DFT results

formula & space group & case & measured & method & remark & average volume per atom [Å³/atom] \\
\hline
GeRuTa & Pnma & - & - & PET-OMAD-S (machine-learned potential) & - & 15 \\
AgIn$_{2}$ & P6$_{3}$/mmc & - & AgIn2 (I4/mcm): volume = 22.17 Å³/atom (diffraction) & optB88-vdW & - & 24 \\
InSn & P$\bar{3}$m1 & 4 + 4 superlattice & - & DFT-LDA & - & 25 \\
zircon-type LuVO4 & I41/amd & - & volume = 12.80 Å³/atom (298 K, diffraction) & PET-MAD-S 1.6 (machine-learned potential) & - & 13 \\
Nb2V2Pt & P2/c & 2 + 2 superlattice & - & PET-MAD-S 1.6 (machine-learned potential) & - & 16 \\
CaCu$_{2}$Sn$_{2}$ & C2/m & - & - & HSE12s & - & 22 \\
As$_{2}$LaTe$_{2}$Y & P2$_{1}$/m & 2 + 2 superlattice & - & r²SCAN & - & 27 \\
AuPd & Fd$\bar{3}$m & 2 + 2 superlattice & - & r2SCAN-L & - & 17 \\
NdHg & Pm-3m & - & volume = 26.98 Å³/atom (diffraction) & GGA-PBEsol & - & 27 \\
Co$_{2}$Hf$_{4}$NiPd & Pmm2 & 2 + 2 superlattice & - & GGA-PBEsol & - & 16 \\
MgYCuAs2 & P3m1 & - & - & r²SCAN & - & 21 \\
ordered Hf$_{0.5}$Ti$_{0.5}$Nb$_{2}$ & Amm2 & 1 + 1 superlattice & - & HSE & - & 18 \\
ordered Zr$_{0.5}$Ti$_{0.5}$Pd$_{2}$ & Cmmm & - & - & GGA-PBEsol & - & 16 \\
AlCoNiRu & P4/mmm & 2 + 2 superlattice & - & GGA-PBEsol & - & 12 \\
Al$_{2}$NbO$_{8}$V & F$\bar{4}$3m & 1 + 1 superlattice & - & PET-MAD-S 1.6 (machine-learned potential) & - & 12 \\
CGe$_{3}$Si & Imm2 & - & - & SevenNet-l3i5 (machine-learned potential) & - & 18 \\
N$_{2}$TiV & R$\bar{3}$m & 4 + 4 superlattice & - & PET-OMat-S (machine-learned potential) & - & 9 \\
AlGaRb$_{2}$S$_{4}$ & Pm & 2 + 2 superlattice & - & PET-OMat-S (machine-learned potential) & - & 33 \\
D023 titanium trialuminide & - & - & - & GGA-PBEsol & - & 15 \\
A15 Ta3Au & Pm-3n & - & volume = 17.78 Å³/atom (diffraction) & GGA-PBEsol & - & 17 \\
TiSeHBr & R3m & - & - & PET-OMAD-S+D3(BJ) (machine-learned potential) & - & 15 \\
PtSe$_{4}$W & R$\bar{3}$m & 2 + 2 superlattice & - & r2SCAN+rVV10 & - & 22 \\
ordered Mg$_{0.5}$Cd$_{0.5}$At$_{2}$ & P222$_{1}$ & 4 + 4 superlattice & - & PET-MAD-S 1.6 (machine-learned potential) & doubtful: it relaxed to a cell whose proportions differ from the given one's by over 8% & 44 \\
MnP-type rhodium monosilicide & - & - & RhSi (P21/c): volume = 13.04 Å³/atom (diffraction) & PET-OMat-S (machine-learned potential) & - & 14 \\